DFT results

Within PET-OMat-S (machine-learned potential), Mn₂STe (R3̄m, No. 166) (remark: not the ground state; without LO-TO splitting) is found to have a highest phonon wavenumber at q = 0 (without LO–TO splitting) of 233 cm⁻¹. 21R-silicon carbide (R3m, No. 160) (+1.5% uniaxial strain along [0001], other dimensions held) was studied in PBE+D3(BJ), where its hole effective mass (harmonic mean over directions) equals 0.725 m_e. In the lab, unstrained SiC (phase not stated) shows a hole mass of 1 m_e. Within DFT-PBEsol, hafnium titanate (C2/m, No. 12) (+3% uniaxial strain along [010]) is found to have a longest Ti bond length in the first coordination shell of 2.184 Å and an average lateral strain of -0.827 %. Ag₃Cl₂Br (Immm, No. 71) was studied in PET-OMat-S (machine-learned potential), where its lowest optical-branch frequency at the BZ center (negative for an imaginary mode) equals 35.06 cm⁻¹. Within PET-OMat-S (machine-learned potential), Sn3N4 (I-43d) is found to have a lowest optical-branch frequency at the BZ center (negative for an imaginary mode) of 79.65 cm⁻¹. YAgOTe (P3m1) was studied in MACE-MPA-0 (machine-learned potential) (remark: doubtful: it relaxed to a cell whose proportions differ from the given one's by over 8%), where its G_VRH equals 10.15 GPa, its E_VRH equals 28.73 GPa, its elastic tensor component C11 equals 84.12 GPa, its elastic tensor component C12 equals 63.18 GPa, its elastic tensor component C13 equals 41.14 GPa and its elastic tensor component C33 equals 63.01 GPa. Within LAK, Ba2TiZrO6 (P4/mmm) (-2% uniaxial strain along [100]) is found to have an average electron effective mass of 0.67 m_e. Within vdW-DF2, Mo₄S₅Se₃ (Cm, No. 8) (-2.4% biaxial strain in the (100) plane) is found to have a calculated smallest direct gap of 1.292 eV. BiTaSc₂O₈ (I4̄, No. 82) was studied in DFT-PBEsol, where its average electron effective mass equals 1.15 m_e. Within vdW-DF-cx, Hf3RuN4 (R-3m) is found to have a V/N of 11.0 Å³/atom. Zn₂STe (P3m1, No. 156) was studied in DFT-r2SCAN, where its V/N equals 24.0 Å³/atom. Within SCAN, Nb₅P₆ (P6₃/mcm, No. 193) is found to have a calculated band gap of 0.00 eV. HfSi₅N₈ (I4̄, No. 82) was studied in DFT-PBE, where its calculated smallest direct gap equals 3.472 eV. Within DFT-PBE, Au₂LiSb₂ (I4/mmm, No. 139) is found to have a lattice constant a of 4.644 Å, a lattice constant c of 11.91 Å, a density of 8.331 g cm⁻³ and a mean nearest-neighbor separation of 2.950 Å. GaAlNAs (R3m) (+1% uniaxial strain along [0001], other dimensions held) was studied in DFT-PBE, where its calculated band gap equals 0.00 eV. TiGeO₄ (Cmmm, No. 65) (-1.6% biaxial strain in the (001) plane) was studied in rigid-ion Morse (force field), where its strain energy equals 7.695 meV atom⁻¹ and its direction-averaged in-plane stress σ_ip (positive for tension) equals -7.989 GPa. Ga₄Sb₃Bi (Cc, No. 9) was studied in DFT-PBEsol, where its density equals 6.050 g cm⁻³, its mean nearest-neighbor separation equals 2.655 Å, its lattice constant a equals 8.691 Å, its b lattice parameter equals 15.06 Å, its lattice constant c equals 8.370 Å and its conventional-cell β equals 121.2 degrees. Within PBE0, matlockite-type BaFI is found to have a calculated band gap of 5.61 eV. Within PET-OMat-S (machine-learned potential), C49 zirconium disilicide is found to have a heat of formation of -0.65 eV/atom. Measurements on ZrSi2 (Cmcm) find a formation enthalpy of -159 kJ/mol, or -0.549 eV/atom (C49, 298 K). ZrHfS₄ (P3̄m1, No. 164) (at 1 GPa) was studied in PBE+D3(BJ), where its volume change equals -2.573 %. Within DFT-PBEsol, Mn₂Ba₂Sb₂O (P6₃/mmc, No. 194) (-1% biaxial strain in the (0001) plane) is found to have a V/N of 25.9 Å³/atom. Measurements on unstrained Mn2Ba2Sb2O (P63/mmc) find a volume of 27.50 Å³/atom (diffraction). Within SevenNet-0 (machine-learned potential), Be₂KBO₃F₂ (R3̄c, No. 167) is found to have a heat of formation of -2.87 eV/atom. Within HSE06@PBE, Sn₃HfS₈ (R3̄m, No. 166) (-1.5% uniaxial strain along [1-100], other dimensions held) is found to have a calculated smallest direct gap of 1.528 eV. Within DFT-PBE, MnTiSr₂O₆ (P4/mmm, No. 123) (+1.6% biaxial strain in the (001) plane) (remark: not the ground state) is found to have a largest atomic spin magnetic moment of 2.666 μB, a strain energy of 5.543 meV atom⁻¹ and a direction-averaged in-plane stress σ_ip (positive for tension) of 4.820 GPa. Within PET-OMat-S (machine-learned potential), AlGaAs₂ (P3m1, No. 156) (at 1.5 GPa) is found to have a V/N of 23.1 Å³/atom. Within DFT-PBE, InGe₂TaO₆ (P4/mmm, No. 123) (remark: doubtful: it includes the strain energy of another functional's geometry) is found to have a heat of formation of -1.40 eV/atom. NbW2MoS8 (Pmm2) was studied in DFT-PBE (remark: doubtful: it includes the strain energy of another functional's geometry), where its heat of formation equals -0.89 eV/atom. TiZrHf₂O₈ (Pmm2, No. 25) (at 15 GPa) was studied in DFT-PBE, where its lattice constant a equals 3.490 Å, its b lattice parameter equals 3.492 Å, its lattice constant c equals 10.10 Å, its density equals 8.423 g cm⁻³, its mean nearest-neighbor separation equals 2.020 Å and its minimum first-shell distance around Ti equals 1.979 Å. Within DFT-PBEsol, SnCs₂GeBr₃Cl₃ (Pmmm, No. 47) is found to have a lattice constant a of 5.477 Å, a b lattice parameter of 5.634 Å, a lattice constant c of 10.69 Å, a density of 4.043 g cm⁻³, a mean nearest-neighbor separation of 2.920 Å and a minimum first-shell distance around Cl of 2.585 Å. Nb₃TaC₄ (C2/m, No. 12) was studied in DFT-PBEsol, where its heat of formation equals -0.65 eV/atom. L12 FePd₃ was studied in PW91, where its V/N equals 14.7 Å³/atom. Within DFT-PBE, Nd2Mn12As7 (P-3) is found to have a V/N of 15.3 Å³/atom.